crystal & symmetry & case & functional & remark & result & measured \\
\hline
GeMoSi5W2(010) surface & Cm & 4.6 Å thick film & DFT-r2SCAN & - & work function Φ 4.56 eV & - \\
Cd2IP(11-20) surface & P3m1 & 4.3 Å thick film & HSE06@PBE & - & calculated smallest direct gap 3.349 eV & - \\
AlGa2Ta(100) surface & I-4m2 & 7.6 Å thick film & DFT-PBE & doubtful: it includes the strain energy of another functional's geometry & γ_surf 1.72 J/m2 & - \\
Al2MgO4 & Imma & neutral antisite magnesium on the aluminum sublattice (4-fold site), 28-atom host supercell, chemical potentials taken from the elemental phases & DFT-PBEsol & - & formation energy E_f 3.61 eV & - \\
Nb2AsP & Imm2 & (010) surface, 3.4 Å film & DFT-PBE & - & E_vac − E_CBM 4.83 eV & - \\
ordered LiI0.5Cl0.5 & P4/mmm & - & DFT-PBEsol & - & calculated band gap E_g 4.42 eV & - \\
As2Br3Ca6Cl2I & Pmm2 & - & DFT-PBEsol & - & ρ 3.424 g/cm³; average nearest-neighbor distance 2.871 angstrom; unit-cell edge length a 5.750 angstrom; lattice parameter b 5.919 angstrom; c lattice constant 11.80 angstrom; mean bond length at the Cl site for 4-fold coordination 2.892 angstrom & - \\
erlichmanite (OsS2) & - & tantalum at the osmium position, dopant: Ta, 25% & DFT-PBEsol & doubtful & total spin moment per cell 0.000 μ_B; maximum spin magnetic moment on a single atom 0.000 μ_B & - \\
Ni & - & - & LDA (VWN) & - & total magnetic moment per atom 0.62 Bohr magnetons per atom & saturation moment per atom 0.6 μB (bulk) \\
ordered Cd0.6Zn0.4S(010) surface & Cm & 4.0 Å thick film & DFT-PBEsol & - & calculated band gap E_g 2.27 eV & - \\
InSe & R3m & sheet, 2 layers & optB88-vdW & - & E_vac − E_CBM 5.06 eV & InSe (layered, R3m): electron affinity 4.45 eV (few layers) \\
SC16 AsGa(110) surface & - & 7.3 Å thick film & DFT (LDA) & doubtful: the cells may differ in a second way, such as a distortion that only some of them made, so their differences needn't come from the stated change & γ_surf 0.76 J/m2 & AsGa (zinc-blende, F-43m): surface energy 0.86 J/m² ((110) face) \\